First-principles data

Q: What does r2SCAN, intrinsic part, bands filled at 300 K give for SnAu2Ag3 (space group R32, No. 155)?
A: The spin Hall conductivity (r2SCAN) is 192 ħ/e S/cm.

Task: estimate the DFT-r2SCAN result for Au2Ca5N4 (space group P4/ncc, No. 130).
Answer: computed energy band gap 0.54 eV

Q: What does an optimally tuned hybrid (PBE-based) give for 4H-PbI2 (space group P63mc)?
A: The tuned amount of Fock exchange in the short range is 36.8 % and the ⟨r²⟩ − ⟨r⟩² of the Wannier function used for tuning is 3.57 Å².

Task: estimate the DFT-r2SCAN result for layered perovskite Sr2RuO4 (space group I4/mmm).
Answer: enthalpy of formation -2.35 eV atom⁻¹

Task: estimate the DFT-r2SCAN result for calcite-type VBO3 (space group R-3c).
Answer: volume 8.9 A^3/atom
In the lab, it shows a volume of 8.64 Å³/atom (diffraction).

Task: estimate the DFT-r2SCAN result for the (12-32) surface of CaTiO3 (space group R-3c).
Answer: surface energy σ 1.27 J/m^2

Q: What does r2SCAN+U give for WFe2Ba3O9 (space group P63/mmc, No. 194)?
A: The enthalpy of formation is -2.56 eV atom⁻¹.

Task: estimate the DFT-r2SCAN result for Sr2TeF2 (103) (space group I4/mmm, No. 139).
Answer: surface energy σ 0.49 J/m^2

Task: estimate the DFT-HSE06 result for Y2TeO6 (space group P212121).
Answer: computed energy band gap 5.26 eV

Q: What does a thermal average over PBEsol's bands (fitted to HSE06's, with spin-orbit coupling) give for Al3CuSb2Te2 (space group P-4m2, No. 115)?
A: The HSE06 hole conductivity mass m*_cond is 0.489 m_0.

Q: What does Boltzmann equation in r2SCAN+rVV10 give for InAgSiTe4 (space group I-4, No. 82) (temperature: 300)?
A: The average κ_L at 300 K (BTE, r2SCAN) is 1.92 W/m·K, the lattice contribution to the thermal conductivity along the least conducting axis at 300 K, calculated by solving the BTE with the r²SCAN functional is 1.76 W/m·K, the κ_L,max/κ_L,min at 300 K (r2SCAN, BTE) is 1.27 and the mean phonon Γ/ω (r2SCAN+vdW, 300 K) is 1.7 %.

Task: estimate the DFT-r2SCAN result for β-ZnP2.
Answer: crystallographic density D_x 3.59 g/cc, ΔE vs. competing phases -121 meV/atom and atomisation energy per atom 3.08 eV atom⁻¹
In experiments on ZnP2 (P21/c), the density is 3.55 g/cm³ (β, monoclinic).

Task: estimate the DFT-r2SCAN result for AgCrSe2 (space group R3m).
Answer: maximum zone-center phonon frequency without the nonanalytic correction 285 cm⁻¹, strongest IR peak intensity normalized to the sum of all IR intensities 78 %, maximum IR mode intensity 443 km/mol per formula unit, summed intensity of all IR-active modes per unit volume 6.73 km/mol per Å³ and position of the strongest IR band 250 cm⁻¹
As measured, AgCrSe2 (R3m) has a highest zone-centre phonon of 263.7 cm⁻¹ (single crystal, in the basal plane, 14 K, infrared reflectivity).

Task: estimate the Boltzmann equation in r2SCAN result for BeZn3S4 (space group R3m, No. 160).
Answer: proportion of κ_L due to wave-like phonon tunnelling at 300 K (Boltzmann equation, r2SCAN) 1.83 %, κ_L,max/κ_L,min at 300 K (r2SCAN, BTE) 1.15, lattice contribution to the thermal conductivity along the least conducting axis at 300 K, calculated by solving the BTE with the r²SCAN functional 16.76 W/m·K, mean relative phonon linewidth at 300 K (BTE, r2SCAN) 1.16 %, average κ_L at 300 K (BTE, r2SCAN) 18.39 W/m·K and isotropically averaged lattice contribution to the thermal conductivity for a crystallite size of 20 nm at 300 K (DFT, r2SCAN) 3.92 W/m·K

Task: estimate the r2SCAN+DMFT at 600 K with a fixed double counting, paramagnetic, with an assumed rate for phonons result for GaCoMn (space group P-3m1, No. 164) (double counting: fixed, bands: r2scan, kelvin: 600).
Answer: ρ(T = 600 K) calculated within DMFT 180 μΩ·cm and thermoelectric power calculated within DMFT at 600 K -8.2 uV/K

Q: What does r2SCAN+rVV10 give for GaPSe2S2 (space group C2, No. 5)?
A: The modulus of elasticity in shear is 18 GPa and the tensile modulus is 45 GPa.

Q: What does DFT-HSE06 give for NdS2 (space group P21/c) (remark: 4f levels left out)?
A: The computed energy band gap is 1.04 eV.

Q: What does DFT-r2SCAN give for SrAsP2 (space group C2/m)?
A: The volume is 23.4 A^3/atom.

Task: estimate the DFT-r2SCAN result for perovskite MoSrO3 (space group Pm-3m, No. 221).
Answer: computed energy band gap 0.00 eV

Task: estimate the DFT-r2SCAN result for orthorhombic perovskite InLaO3.
Answer: total magnetic moment per atom 0.00 Bohr magnetons per atom

Task: estimate the HSE06, on the structure from r2SCAN+U, of the electrons alone, at long wavelengths result for TiCrLaCaO6 (space group Pc, No. 7).
Answer: refractive index from the HSE06 hybrid functional 2.225 and birefringence at the HSE06 level 0.009

Task: estimate the r2SCAN+rVV10 result for ordered CdTe0.5Se0.5 (112) (space group P-4m2, No. 115).
Answer: surface energy σ 0.40 J/m^2

Q: What does DFT-r2SCAN give for TiSmGe (space group I4/mmm, No. 139)?
A: The crystallographic density D_x is 6.79 g/cc and the DOS at the Fermi level is 0.41 per eV per atom.

Q: What does DFT-r2SCAN give for alpha-ThSi2-type LaSi2 (space group I41/amd, No. 141)?
A: The smallest principal value of the phonon-limited resistivity tensor at 300 K is 21.72 μΩ·cm.